* tetragonal KPrTe₄ (space group #125): r2SCAN volume 36.1 Å³/atom; vs expt.: volume 34.89 Å³/atom (diffraction)
* orthorhombic Y₂Al₃ (space group #43): r2SCAN volume 22.6 Å³/atom
* tetragonal NaAlTe₂ (space group #140): HSE06 volume 29.2 Å³/atom
* orthorhombic LiInSe₂ (space group #33): r2SCAN volume 26.4 Å³/atom
* monoclinic BaBeSiO₄ (space group #8): r2SCAN volume 13.7 Å³/atom
* tetragonal LiInTe₂ (space group #122): HSE06+D3 volume 30.8 Å³/atom
* orthorhombic SbF₃ (space group #40): optB86b-vdW volume 16.0 Å³/atom; vs expt.: volume 16.76 Å³/atom (diffraction)
* rhombohedral Ce₆GaS₁₂ (space group #148): r2SCAN+rVV10 volume 24.5 Å³/atom
* orthorhombic CuMgInTe₃ (space group #20): r2SCAN volume 31.5 Å³/atom
* Dy9B5S21 (space group R3): r2SCAN volume 19.6 Å³/atom
* Ta6W5Ir (space group Immm): r2SCAN volume 16.6 Å³/atom
* trigonal BaTiTeO₆ (space group #149): r2SCAN volume 15.1 Å³/atom